compound; symmetry; system; lab value; method; remark; result
magnesium gallium aluminum oxide (MgGaAlO4); Imma, no. 74; -; -; PBE+D4; -; "calculated max. energy gap near E_F 3.707 eV; calculated energy gap between occupied and unoccupied states 3.707 eV"
Na2S; Pnma; (001) surface, 16.6 Å film; -; HSE06@PBE; -; EA 1.78 eV
MoSTe; P-3m1, no. 164; Te-site Bi, 1 in 8; -; PW91; doubtful: it includes the strain energy of another functional's geometry; substitution energy 1.03 eV
β-indium monoselenide; -; neutral Se-site vacancy, under -4.5% of biaxial strain in the (0001) plane, 32-atom cell, In-rich; -; SevenNet-l3i5+D3(BJ) (machine-learned potential); -; formation energy 0.81 eV
tetragonal scheelite KO4I; -; neutral Cu in an interstitial position, 24-atom cell; -; RPBE; -; "total spin moment m_s of the cell 1 μ_B; highest spin magnetic moment among all atomic sites 0.441 μ_B"
gadolinium oxide (Gd2O3); -; (0001) surface slab, about 12 Å thick, with Se for the outermost O; -; r2SCAN+D3(BJ)-ATM; -; EA 5.40 eV
Ge2BiSb3Te8; Pm, no. 6; neutral Te-site vacancy (site 6 of 8), 28-atom cell; -; HSE06@PBE; -; "calculated max. energy gap near E_F 0.310 eV; calculated energy gap between occupied and unoccupied states 0.310 eV"
lithium hexafluoromanganate(IV) (Li2MnF6); P42/mnm, no. 136; -; -; TPSS; -; highest spin magnetic moment among all atomic sites 2.667 μ_B
ordered PbHf0.5Ti0.5O3; P4mm, no. 99; -; -; DFT (PBEsol); -; volume per atom 13.3 Å3/atom
tetragonal yttrium oxychloride; -; Y-site Zr, 1 in 8; -; DFT (r2SCAN); -; "unit-cell edge length a 3.853 Å; lattice constant c 6.872 Å; average distance from the impurity site to the 4 nearest atoms 2.119 Å; change in cell volume per atom 0.624 %"
Pb2CdAs2; Cmc21; -; -; DFT (PBE); -; calculated minimum vertical band gap 0.533 eV
cesium rubidium tin iodide (CsRbSnI6); F-43m, no. 216; neutral Rb antisite on the Cs site, 36-atom cell, from the pure elements; -; DFT-LDA; doubtful: it includes the strain energy of another functional's geometry; formation energy 0.36 eV
ordered Sn0.5Si0.5C(11-20) slab; R3m, no. 160; 8.3 Å film; -; DFT (PBEsol); -; "mean nearest-neighbor separation 1.915 Å; film thickness (nucleus to nucleus) 7.136 Å; closest atom–atom distance 1.807 Å"
MoNi3; Pmmn; (100) surface, 8.3 Å film; -; DFT-LDA; -; near-Fermi-level density of states (DOS, window half-width ≈ 0.2 eV) 0.864 states/eV per atom
HfZr6C2N5; P1; -; -; DFT (PBE); -; near-Fermi-level density of states (DOS, window half-width ≈ 0.4 eV) 0.289 states/eV per atom
indium gallium aluminum arsenide (In3GaAl3As7); Cm, no. 8; As-site Ge (site 3 of 7), 1 in 21; -; DFT (PBEsol); -; "unit-cell edge length a 7.151 Å; length of lattice vector b 4.127 Å; lattice constant c 23.92 Å; average distance from the impurity site to the 4 nearest atoms 2.468 Å; change in cell volume per atom 0.085 %"
hexagonal gallium(II) sulfide; -; -; volume 21.57 Å³/atom (diffraction); PBE+D3; -; volume per atom 22.2 Å3/atom
ordered In0.25Ga0.75S; P3m1, no. 156; Ga-site Zn (site 1 of 3), 1 in 12; -; PBE+D3(BJ); -; "unit-cell edge length a 3.683 Å; lattice constant c 15.41 Å; average distance from the impurity site to the 4 nearest atoms 2.367 Å; change in cell volume per atom -0.745 %"
intermetallic VRu2Fe; Fm-3m, no. 225; vanadium-site Ta, 12.5% Ta; -; DFT (PBEsol); -; "unit-cell edge length a 5.935 Å; average distance from the impurity site to the 8 nearest atoms 2.615 Å; change in cell volume per atom 1.368 %"
ordered Ta0.8Nb0.2N; P-6m2, no. 187; Nb-site Zr, 1 in 4; -; SevenNet-0 (machine-learned potential); -; substitution energy -0.79 eV
CuAlAsI; R3m; sheet, 2 layers; -; PBE+D3(BJ); -; cleavage energy 0.54 J m-2
cobalt blue (CoAl2O4); -; Co-site Au, 1 in 4; CoAl2O4 (Fd-3m): band gap 3.9 eV (powder, nanostructure, diffuse reflectance); hybrid DFT (HSE06); -; "calculated max. energy gap near E_F 3.013 eV; calculated energy gap between occupied and unoccupied states 0.000 eV; total spin moment m_s of the cell 2.001 μ_B; highest spin magnetic moment among all atomic sites 2.691 μ_B"
PtAl; P4/mmm; (110) surface, 18.1 Å film; -; MACE-MPA-0 (machine-learned potential); -; surface energy 0.81 J m-2
ordered Ga0.2In0.8Sb; Imm2, no. 44; -; -; DFT (PBEsol); -; ΔH_f -0.08 eV/atom